compound	symmetry	theory	remark	result	lab value
NaAlS2	I-42d	DFT (r2SCAN)	-	V/N 22.4 Å³/atom	-
boron trioxide (B₂O₃)	C2	DFT-PBE	-	V/N 28.6 Å³/atom	B2O3 (P3121): volume 9.05 Å³/atom (diffraction)
VRe4N3	P-6m2	DFT (r2SCAN)	-	mass per unit volume 16.26 g/cc; energy relative to the most stable decomposition products 10 meV per atom; cohesive energy (E_coh) 6.55 eV atom⁻¹; total DOS at the Fermi energy 0.29 per eV per atom	-
Co₃SnO₆	R3	r2SCAN+U	-	maximum on-site magnetic moment 2.97 μB; Js 0.00 T; energy by which FM order is favored over the best competing order -17 meV per magnetic atom	-
3R-Fe₂Ga₂S₅	-	DFT (r2SCAN)	-	mass per unit volume 3.90 g/cc; energy relative to the most stable decomposition products 54 meV per atom; cohesive energy (E_coh) 3.95 eV atom⁻¹	-
BiCoTe	P213	DFT (r2SCAN)	-	net spin moment 0.00 μB/atom	-
RbTlS₂	I4̄m2	r2SCAN+rVV10	-	mass per unit volume 5.24 g/cc; energy relative to the most stable decomposition products 21 meV per atom; cohesive energy (E_coh) 3.11 eV atom⁻¹	-
NdAu₂In	Fm3̄m	r2SCAN+rVV10	-	heat of formation -0.76 eV atom⁻¹	-
Rb₉V₂P₄F₅	Cmme	DFT (r2SCAN)	the magnetic order is undecided	maximum on-site magnetic moment 1.11 μB; Js 0.04 T; unsigned degree of spin polarisation at EF 100 %; energy by which FM order is favored over the best competing order 0.0 meV per magnetic atom	-
HfMoSn₄	F222	DFT (r2SCAN)	-	mass per unit volume 9.19 g/cc; energy relative to the most stable decomposition products 80 meV per atom; cohesive energy (E_coh) 4.22 eV atom⁻¹; total DOS at the Fermi energy 0.59 per eV per atom	-
alpha-calcium fluoride	-	hybrid DFT (HSE06)	-	computed direct band gap 9.72 eV	smallest direct gap 12.1 eV (far-UV reflectance)
NaMnPO₄·3H₂O	P3	r2SCAN+U+rVV10	-	heat of formation -1.66 eV atom⁻¹	-
N₄S₄O₃	Fmm2	r2SCAN+D4	-	net spin moment 0.00 μB/atom	-
LiMn₃Fe₂S₆	C2	DFT (r2SCAN)	-	maximum on-site magnetic moment 4.08 μB; Js 0.29 T; unsigned degree of spin polarisation at EF 100 %; energy by which FM order is favored over the best competing order -285 meV per magnetic atom	-
NiFeO(AsO₄)	P4₁22	r2SCAN+U	-	maximum on-site magnetic moment 4.01 μB; Js 0.00 T; energy by which FM order is favored over the best competing order -50 meV per magnetic atom	-
Cs₂HfTe₃	Cmcm	DFT (r2SCAN)	-	heat of formation -1.25 eV atom⁻¹	-